First-principles data

| crystal | space group | system | theory | remark | highest-frequency Γ mode without LO–TO splitting [cm⁻¹] | experimental value |
|---|---|---|---|---|---|---|
| YKF$_4$ | R-3m, No. 166 | +4.5% shear strain between [0001] and [1-100] | GGA-PBE | without LO-TO splitting | 437 | - |
| SnSi$_3$ | P3m1, No. 156 | - | PET-OMat-S (machine-learned potential) | without LO-TO splitting | 444 | - |
| cuprite (Cu$_2$O) | - | +1% uniaxial strain along [111] | rigid-ion Morse (force field) | without LO-TO splitting | 705 | unstrained Cu2O (cuprite, Pn-3m): highest zone-centre phonon = 605 cm⁻¹ (single crystal, infrared reflectance with Kramers-Kronig transformation) |
| zincblende CdTe | F-43m, No. 216 | +3% shear strain between [110] and [001] | Stillinger-Weber (force field) | without LO-TO splitting | 170 | unstrained CdTe (F-43m): highest zone-centre phonon = 141 cm⁻¹ (Raman scattering) |
| Si2GeSn | R3m | - | GFN1-xTB (tight binding) | without LO-TO splitting | 380 | - |
| Ge$_3$Si$_5$ | Pmm2, No. 25 | - | GFN1-xTB (tight binding) | without LO-TO splitting | 434 | - |
| WZ InP | - | -1% biaxial strain in the (0001) plane | GFN1-xTB (tight binding) | without LO-TO splitting | 344 | unstrained InP (zinc blende, F-43m): highest zone-centre phonon = 305 cm⁻¹ (single crystal, 300 K, Raman scattering) |
| HfSi$_3$C$_4$ | R3m, No. 160 | - | GFN1-xTB (tight binding) | without LO-TO splitting | 847 | - |